## monoclinic Al$_{3}$Ta$_{3}$N$_{8}$ (aluminum tantalum nitride) (Pm), +1.5% biaxial strain parallel to (001)
PBEsol results
mean atomic volume: 13.5 Å³/atom

## trigonal MgCdZnO$_{3}$ (magnesium cadmium zinc oxide) (P3m1), +2% biaxial strain parallel to (11$\bar{2}$0)
SevenNet-0 (machine-learned potential) results
energy difference ΔE with respect to the unstrained lattice: 6.499 meV atom⁻¹
average in-plane normal stress (+ tensile, − compressive): 4.578 GPa

## orthorhombic MgSnV$_{2}$O$_{8}$ (magnesium tin vanadium oxide) (Amm2)
PBE results
mean atomic volume: 12.5 Å³/atom

## monoclinic MnZn$_{2}$VF$_{10}$ (manganese zinc vanadium fluoride) (P2$_{1}$/c)
PBE+U results
lattice parameter a: 7.868 Å
b: 6.148 Å
lattice constant c: 8.621 Å
interaxial angle β in the conventional cell: 116.2 deg

## RuCu2Al6 (I4/mmm), +3% biaxial strain in the (001) plane
PBE+D2 results
density of states within about 0.2 eV of the Fermi energy: 0.439 states/eV per atom

## cubic rubidium hexabromostannate, -0.5% biaxial strain parallel to (110)
PBE results
density ρ: 3.864 g cm⁻³
average distance from each atom to its closest neighbor: 2.921 Å
shortest Br–neighbor distance in the first coordination shell: 2.649 Å
maximum first-shell bond length around bromine: 2.651 Å
out-of-plane strain normal to (110): 0.360 %

## monoclinic scandium aluminate (C2/m), +1.6% biaxial strain parallel to (001)
PBEsol results
calculated minimum direct band gap: 4.328 eV

## rhombohedral aluminum phosphide (R$\bar{3}$m), under an applied pressure of 12 GPa
GFN1-xTB (tight binding) results
mean atomic volume: 19.6 Å³/atom

## BiSbTe3 (R3m)
HSE06 results
calculated minimum direct band gap: 0.344 eV

## tetrataenite (NiFe), +1.5% uniaxial deformation along [100]
PBEsol results
density of states within about 0.2 eV of the Fermi energy: 0.648 states/eV per atom
mean Fermi speed: 4.541 10⁵ m/s
spin polarisation near the Fermi level: -36.44 %
maximum site-projected spin moment: 2.558 μB
experiment: unstrained NiFe (alloy, Fm-3m): ordered moment = 2.6 μB (for Fe, neutron diffuse scattering)

## C15 CaPt2 (Fd-3m), at 1.5 GPa
PBEsol results
density of states within about 0.2 eV of the Fermi energy: 0.706 states/eV per atom

## rhombohedral ordered In$_{0.5}$GaAl$_{0.5}$O$_{3}$ (R3), -1.5% uniaxial deformation along [1$\bar{1}$00]
HSE06@PBE results
calculated minimum direct band gap: 4.182 eV

## orthorhombic calcium chloride (Pnnm)
WC results
mean atomic volume: 27.5 Å³/atom
experiment: volume = 28.09 Å³/atom (diffraction)

## Sr2TiSnO6 (I4/m), +1.6% uniaxial strain along [001], other dimensions held
rigid-ion Morse (force field) results
remark: doubtful
energy difference ΔE with respect to the unstrained lattice: 2.544 meV atom⁻¹
σ$_{uniaxial}$ (tensile > 0): 3.872 GPa

## GeSiO4 (P2)
PBE results
mean atomic volume: 13.8 Å³/atom

## orthorhombic intermetallic Pt$_{2}$AgCu$_{5}$ (Cmmm), +0.75% biaxial strain parallel to (010)
PBE results
energy difference ΔE with respect to the unstrained lattice: 0.584 meV atom⁻¹
average in-plane normal stress (+ tensile, − compressive): 1.018 GPa